DFT results

L10 AuCu (space group P4/mmm) by vdW-DF-cx -> density of states N(E) averaged over approximately EF ± 0.2 eV 0.301 states/eV per atom, mean Fermi speed 9.835 10⁵ m/s
K2ICl (space group P4/mmm) by PBE+D3(BJ) (remark: doubtful: it includes the strain energy of another functional's geometry) -> mixing energy relative to KCl and KI in the Fm-3m structure 53.80 meV/atom
ScAuGe (space group P6_3mc), (0001) in-plane biaxial strain of -1.5% by PET-OMat-S (machine-learned potential) -> total energy per atom referenced to zero strain 6.812 meV/atom, ⟨σ∥⟩ (tension positive) -3.896 GPa
Zr3HfN4 (space group Cmmm) by DFT (r2SCAN) -> density of states N(E) averaged over approximately EF ± 0.2 eV 0.327 states/eV per atom, modulus of rigidity (Hill average) 158.5 GPa, VRH Young's modulus 396.8 GPa, VRH Poisson's ratio 0.252, polycrystalline longitudinal sound velocity 7.357 km s⁻¹, vt (polycrystal) 4.237 km s⁻¹
Ti2AgAl (space group I4/mmm) by PET-OMat-S (machine-learned potential) -> wavenumber of the lowest-lying optical phonon at the Brillouin zone centre (negative if imaginary) 150.2 cm⁻¹
AgCuSn2 (space group P-3m1) by DFT (r2SCAN) (remark: without LO-TO splitting) -> highest Γ-point phonon frequency 191 cm⁻¹
calcite-type ScBO3 (space group R-3c) by DFT-LDA -> average electron effective mass 1.34 mₑ
Hf2CN (space group P4/mmm) by DFT (PBEsol) -> volumetric mass density 13.52 g/cm^3, mean nearest-neighbour distance 2.274 angstrom, unit-cell edge length a 3.216 angstrom, unit cell dimension c 4.550 angstrom, mean Hf-site bond distance (CN = 6) 2.274 angstrom
B1 scandium antimonide by DFT (PBEsol) -> volumetric mass density 5.649 g/cm^3, mean nearest-neighbour distance 2.904 angstrom, unit-cell edge length a 5.809 angstrom, mean Sb-site bond distance (CN = 6) 2.904 angstrom [expt.: a = 5.859 Å (NaCl type)]
GaBPSb (space group P3m1), uniaxially strained by -1.5% along [0001] by MACE-MPA-0 (machine-learned potential) -> V/N 19.7 Å3/atom
SnPb3Te4 (space group Pm-3m) by DFT (r2SCAN) (remark: doubtful: it includes the strain energy of another functional's geometry) -> E_f -0.43 eV/atom
Nb2Si2C3 (space group I4/mmm) by DFT (PBE) -> V/N 11.6 Å3/atom
cubic boron arsenide (space group F-43m) by DFT (PBE) -> computed min. direct gap 3.248 eV [expt.: smallest direct gap = 4.12 eV (298 K, ellipsometry)]
BP (space group P-6m2) by DFT-LDA -> V/N 15.5 Å3/atom [expt.: BP (F-43m): volume = 11.68 Å³/atom (diffraction)]
delta′-NbN (space group P63/mmc), +2% biaxial strain in the (0001) plane by DFT (PBE) -> density of states N(E) averaged over approximately EF ± 0.2 eV 0.242 states/eV per atom, mean Fermi speed 4.487 10⁵ m/s, unscreened plasma energy averaged over polarisation directions 3.422 eV, basal-plane Drude plasma energy ħω_p 3.199 eV, free-carrier plasma energy in the c direction 3.828 eV, ρ × λ (directional average) 20.10 10⁻¹⁶ Ω m² [expt.: NbN (Fm-3m): plasma energy = 9.15 eV (film, Drude-Lorentz fit to a published dielectric function), plasma energy = 7.17 eV (film, 295 K, Drude-Lorentz fit to published optical spectra)]
RuTi (space group Pm-3m), at the lattice parameters of RuAl by PET-MAD-S 1.6 (machine-learned potential) -> K0 257 GPa
AuIn2 (space group Fm-3m), (001) in-plane biaxial strain of -0.8% by DFT (r2SCAN) -> phonon contribution to the basal-plane electrical resistivity at room temperature 7.867 μΩ·cm, phonon-limited resistivity along the c axis at room temperature 7.543 μΩ·cm, λ 0.407, electronic mean free path at room temperature 15.32 nm [expt.: unstrained AuIn2 (Fm-3m): resistivity = 6.3 μΩ cm (273 K)]
gamma-titanium aluminide, uniaxially strained by -2.4% along [110] by EAM (force field) -> total energy per atom referenced to zero strain 3.583 meV/atom, tension-positive uniaxial stress -2.794 GPa
AlBP2 (space group P-4m2), (110) in-plane biaxial strain of -2.25% by PET-OMat-S (machine-learned potential) -> wavenumber of the lowest-lying optical phonon at the Brillouin zone centre (negative if imaginary) 190.1 cm⁻¹
Zn2TeS (space group P-4m2) by HSE06@PBE -> computed band-gap energy 1.85 eV [expt.: ZnS0.5Te0.5 (alloy): band gap = 2.36 eV]
bcc niobium, uniaxially strained by -1% along [110] by DFT (r2SCAN) -> volumetric mass density 8.584 g/cm^3, mean nearest-neighbour distance 2.842 angstrom, shortest Nb nearest-neighbour distance 2.842 angstrom, maximum distance from Nb to its first-shell neighbors 2.874 angstrom, average strain perpendicular to the loading direction 0.441 % [expt.: unstrained Nb (cubic, Im-3m): density = 8.57 g/cm³ (298 K)]
ZrSi2N3 (space group P-3m1) by DFT-LDA -> density of states N(E) averaged over approximately EF ± 0.2 eV 0.256 states/eV per atom
cubic Laves phase HfZn2, (001) in-plane biaxial strain of -0.8% by DFT (PBE) -> density of states N(E) averaged over approximately EF ± 0.2 eV 1.115 states/eV per atom
fluorite-type lanthanum dihydride, (001) in-plane biaxial strain of +1% by DFT (PBEsol) -> wavenumber of the lowest-lying optical phonon at the Brillouin zone centre (negative if imaginary) 828.4 cm⁻¹, phonon contribution to the basal-plane electrical resistivity at room temperature 16.97 μΩ·cm, phonon-limited resistivity along the c axis at room temperature 15.83 μΩ·cm, λ 0.198, electronic mean free path at room temperature 10.40 nm [expt.: unstrained LaH2 (Fm-3m): resistivity = 30 μΩ cm (295 K)]
Nb2MoRu (space group P4/mmm) by DFT-LDA -> density of states N(E) averaged over approximately EF ± 0.2 eV 0.465 states/eV per atom, mean Fermi speed 4.117 10⁵ m/s
HfNi2Si2 (space group I4/mmm) by DFT-LDA -> density of states N(E) averaged over approximately EF ± 0.2 eV 0.506 states/eV per atom
MgTi3B8 (space group P6/mmm) by DFT (PBEsol) -> V/N 8.6 Å3/atom
Ca2PbN2 (space group I4/mmm) by DFT (PBEsol) -> C44 60.31 GPa, VRH Poisson's ratio 0.204, polycrystalline longitudinal sound velocity 5.170 km s⁻¹, vt (polycrystal) 3.152 km s⁻¹, Debye temperature (elastic) 402.9 K
CdZnS2 (space group P3m1) by DFT (PBEsol) -> K0 67 GPa
vacancy-ordered double perovskite Rb2TiCl6 (space group Fm-3m) by DFT (PBEsol) -> V/N 26.7 Å3/atom [expt.: volume = 27.13 Å³/atom (diffraction)]
zinc-blende cadmium telluride, (110) in-plane biaxial strain of -1.5% by hybrid DFT (HSE06) -> computed min. direct gap 1.309 eV [expt.: unstrained CdTe (F-43m): band gap = 1.56 eV (0 K)]
WGeC2 (space group P-4m2) by WC -> computed band-gap energy 0.00 eV